First-principles data

Within HSE06, orthorhombic VOBr [Pmmn] is found to have a calculated smallest valence-to-conduction band separation at the same k-point of 2.95 eV.
Within r2SCAN+U+rVV10, orthorhombic VOCl [Pmmn] is found to have a calculated smallest valence-to-conduction band separation at the same k-point of 1.62 eV. In experiments on VOCl (Pmmn), the band gap is 2.1 eV.
tetragonal Ce<sub>2</sub>InO<sub>2</sub> [I4/mmm] was studied in HSE06, where its calculated smallest valence-to-conduction band separation at the same k-point equals 0.15 eV, its mass per unit volume equals 6.19 g/cm^3 and its signed distance to the hull of all other phases (positive above) equals 57 meV/atom.
olivine-type Ca<sub>2</sub>GeO<sub>4</sub> was studied in HSE06, where its calculated smallest valence-to-conduction band separation at the same k-point equals 5.60 eV and its calculated E<sub>gap</sub> with SO coupling equals 5.50 eV.
Within HSE06, monoclinic LaGaSe<sub>2</sub> [Pm] is found to have a calculated smallest valence-to-conduction band separation at the same k-point of 1.72 eV and a calculated E<sub>gap</sub> with SO coupling of 0.94 eV.
Within HSE06, tetragonal Sr<sub>2</sub>MgZr<sub>3</sub>O<sub>9</sub> [P4/mmm] is found to have a calculated smallest valence-to-conduction band separation at the same k-point of 3.97 eV and a calculated E<sub>gap</sub> with SO coupling of 3.54 eV.
Within HSE06, rhombohedral CdSnO<sub>3</sub> is found to have a calculated smallest valence-to-conduction band separation at the same k-point of 2.92 eV. Experiment gives it a band gap of 3.07 eV (ilmenite).
Within HSEsol, orthorhombic La<sub>2</sub>ZnO<sub>4</sub> [Pnma] is found to have a calculated smallest valence-to-conduction band separation at the same k-point of 4.35 eV, a calculated E<sub>gap</sub> with SO coupling of 4.29 eV, a mass per unit volume of 5.76 g/cm^3 and a signed distance to the hull of all other phases (positive above) of 43 meV/atom.
In3GaSb4 [P-43m] was studied in HSE06, where its calculated smallest valence-to-conduction band separation at the same k-point equals 0.40 eV and its calculated E<sub>gap</sub> with SO coupling equals 0.15 eV.
monoclinic Mg<sub>2</sub>GeSiN<sub>4</sub> [Pc] was studied in HSE06, where its calculated smallest valence-to-conduction band separation at the same k-point equals 5.11 eV, its calculated E<sub>gap</sub> with SO coupling equals 4.91 eV, its mass per unit volume equals 3.83 g/cm^3 and its signed distance to the hull of all other phases (positive above) equals 3 meV/atom.
Within HSE06, monoclinic Sr<sub>4</sub>GeN<sub>4</sub> [P2<sub>1</sub>/c] is found to have a calculated smallest valence-to-conduction band separation at the same k-point of 1.85 eV and a calculated E<sub>gap</sub> with SO coupling of 1.82 eV.
rhombohedral CdAlSbSe [R3m] was studied in HSE06, where its calculated smallest valence-to-conduction band separation at the same k-point equals 1.24 eV and its calculated E<sub>gap</sub> with SO coupling equals 1.03 eV.
trirutile CoTa<sub>2</sub>O<sub>6</sub> was studied in HSE06, where its calculated smallest valence-to-conduction band separation at the same k-point equals 3.91 eV. In experiments on CoTa2O6 (P42/mnm), the optical gap is 3.22 eV (taking the gap as direct, at an unstated temperature, by diffuse reflectance, on a powder).
orthorhombic Mg<sub>3</sub>WN<sub>4</sub> [Pmn2<sub>1</sub>] was studied in HSE06, where its calculated smallest valence-to-conduction band separation at the same k-point equals 4.99 eV and its calculated E<sub>gap</sub> with SO coupling equals 4.84 eV.
Within HSE06, orthorhombic K<sub>2</sub>TiO<sub>3</sub> [Cmcm] is found to have a calculated smallest valence-to-conduction band separation at the same k-point of 5.18 eV.
tetragonal SrSb<sub>2</sub>F<sub>12</sub> [P-4m2] was studied in HSE06+D3, where its calculated smallest valence-to-conduction band separation at the same k-point equals 7.71 eV, its calculated E<sub>gap</sub> with SO coupling equals 7.67 eV, its mass per unit volume equals 3.65 g/cm^3 and its signed distance to the hull of all other phases (positive above) equals 52 meV/atom.
rhombohedral Ba<sub>3</sub>Cr<sub>2</sub>S<sub>6</sub> [R-3c] was studied in HSE06, where its calculated smallest valence-to-conduction band separation at the same k-point equals 2.18 eV and its calculated E<sub>gap</sub> with SO coupling equals 2.08 eV.
Within HSE06, tetragonal K<sub>10</sub>O<sub>3</sub>I<sub>4</sub> [I4/mmm] is found to have a calculated smallest valence-to-conduction band separation at the same k-point of 2.36 eV and a calculated E<sub>gap</sub> with SO coupling of 2.35 eV.
Within HSE06+D3, trigonal Sn<sub>2</sub>Sb<sub>2</sub>Te<sub>4</sub>Se [P-3m1] is found to have a calculated smallest valence-to-conduction band separation at the same k-point of 0.14 eV, a calculated E<sub>gap</sub> with SO coupling of 0.15 eV, a mass per unit volume of 6.70 g/cm^3 and a signed distance to the hull of all other phases (positive above) of 13 meV/atom.
monoclinic Y<sub>2</sub>NICl<sub>2</sub> [C2/m] was studied in HSE06, where its calculated smallest valence-to-conduction band separation at the same k-point equals 2.89 eV and its calculated E<sub>gap</sub> with SO coupling equals 2.74 eV.
Within HSE06, hexagonal InS [P6<sub>3</sub>/mmc] is found to have a calculated smallest valence-to-conduction band separation at the same k-point of 1.63 eV. As measured, InS (Pnnm) has a smallest direct gap of 2.45 eV (single crystal, 290 K, electroreflectance).
Within HSE06, monoclinic K<sub>2</sub>MoO<sub>4</sub> [C2/m] is found to have a calculated smallest valence-to-conduction band separation at the same k-point of 6.18 eV, a calculated E<sub>gap</sub> with SO coupling of 6.02 eV, a mass per unit volume of 3.03 g/cm^3 and a signed distance to the hull of all other phases (positive above) of -153 meV/atom. In the lab, it shows a density of 3.105 g/cm³ (monoclinic, X-ray powder diffraction).
Within HSE06, orthorhombic Ba<sub>4</sub>O<sub>3</sub>H<sub>2</sub> [Cmce] is found to have a calculated smallest valence-to-conduction band separation at the same k-point of 4.03 eV.
Within HSE06+D3, rhombohedral As<sub>2</sub>Se<sub>3</sub> [R-3m] is found to have a calculated smallest valence-to-conduction band separation at the same k-point of 0.59 eV, a calculated E<sub>gap</sub> with SO coupling of 0.50 eV, a mass per unit volume of 5.94 g/cm^3 and a signed distance to the hull of all other phases (positive above) of 21 meV/atom. As measured, As2Se3 (amorphous) has an optical gap of 1.76 eV (298 K, Tauc gap). As measured, As2Se3 (monoclinic, P21/c) has a density of 4.85 g/cm³ (single crystal, 293 K). As measured, As2Se3 (phase not stated) has a smallest direct gap of 2.2 eV (single crystal, optical absorption and photoconduction).
chalcopyrite AgGaTe<sub>2</sub> was studied in r2SCANh, where its calculated smallest valence-to-conduction band separation at the same k-point equals 1.29 eV, its mass per unit volume equals 5.88 g/cm^3 and its signed distance to the hull of all other phases (positive above) equals -48 meV/atom. Measurements on it find a band gap of 1.32 eV (chalcopyrite, 300 K) and a density of 6.05 g/cm³ (chalcopyrite, X-ray).
Within r2SCAN+rVV10, monoclinic TlIn<sub>5</sub>Se<sub>7</sub> [P2<sub>1</sub>/m] is found to have a calculated smallest valence-to-conduction band separation at the same k-point of 0.47 eV.
As3O2S3 [I4/mmm] was studied in HSE06, where its calculated smallest valence-to-conduction band separation at the same k-point equals 0.19 eV and its calculated E<sub>gap</sub> with SO coupling equals 0.17 eV.
tetragonal K<sub>4</sub>CdV<sub>5</sub>O<sub>15</sub>Cl [P4] was studied in HSE06, where its calculated smallest valence-to-conduction band separation at the same k-point equals 3.57 eV and its calculated E<sub>gap</sub> with SO coupling equals 3.52 eV.
orthorhombic CaSnO<sub>3</sub> was studied in HSE06, where its calculated smallest valence-to-conduction band separation at the same k-point equals 4.29 eV.
Ba2ScPaO6 [Fm-3m] was studied in HSE06, where its calculated smallest valence-to-conduction band separation at the same k-point equals 5.45 eV and its calculated E<sub>gap</sub> with SO coupling equals 5.10 eV.
Within HSE06, hexagonal YCo(CN)<sub>6</sub> [P6<sub>3</sub>/mmc] is found to have a calculated smallest valence-to-conduction band separation at the same k-point of 6.25 eV.
cubic Th<sub>3</sub>As<sub>4</sub> [I-43d] was studied in HSE06, where its calculated smallest valence-to-conduction band separation at the same k-point equals 0.74 eV. As measured, it has a band gap of 0.43 eV (experimental value quoted from the Gmelin handbook).